Crystal, Symmetry, System, Functional, Remark, Highest phonon wavenumber at q = 0 (without LO–TO splitting) [1/cm], experimental value
ordered Si0.5Ge0.5, #51, under 3 GPa pressure, SevenNet-l3i5 (machine-learned potential), without LO-TO splitting, 476, "Si0.5Ge0.5 (diamond-type random alloy, Fd-3m): highest zone-centre phonon 490 cm⁻¹ (film, 300 K, Raman scattering)"
ordered Hf0.5Ti0.5O2, #7, -, DFT-PBE, without LO-TO splitting, 758, -
Cu2GaAlO4, C2/m, -, DFT-PBE, without LO-TO splitting, 704, -
As2S3, C2/m, -, rVV10, without LO-TO splitting, 323, -